DFT results

formula, symmetry, case, theory, result, observed
La3NbO7, Cmcm, (101) surface, DFT-r2SCAN, surface energy 0.9 J/m², -
ordered Sn₀.₅Ge₀.₅Te, R3m, (112̄0) face, r²SCAN+rVV10, surface energy 0.4 J/m², -
Ta₄W₄CuCd, C2/m, (001) face, DFT-r2SCAN, surface energy 0.6 J/m², -
Ni₂GaSi₃, C222₁, -, DFT-r2SCAN, net magnetic moment 0.0 μB per atom, -
Sr₂Ni₉B, P6/mmm, -, DFT-r2SCAN, formation energy -0.1 eV per atom, -
SnV₂O₇, Pa3̄, -, DFT-r2SCAN, energy of a vacancy of O in a face 3.41 eV, -
ScAl3N4, I-42m, -, DFT-r2SCAN, density 3.32 g/cm³; energy above competing phases 173 meV/atom; cohesive energy 5.84 eV/atom, -
ZrMo₂C₃, P6₃/mmc, isolated Cu solute atom, DFT (LDA), heat of solution of Cu 3.04 eV; heat of solution of Cu at saturation 3.04 eV; change of volume by one atom of Cu 8.4 Å³; excess of the heat at saturation over that from the element 0.00 eV, -
K₃OBr, Pnma, treated as non-magnetic, r²SCAN+rVV10, computed band gap 1.8 eV, -
K₃SrCaY₃Mn₄O₁₆, P2₁/m, -, DFT-r2SCAN, formation energy -2.7 eV per atom, -
SnWO₄, Pnma, -, DFT-r2SCAN, volume 18 Å³ per atom, SnWO4 (Pnna): volume = 13.65 Å³/atom (diffraction)
KHf₃N₄, R3̄m, -, r²SCAN+rVV10, shear modulus 108 GPa; Young's modulus 266 GPa, -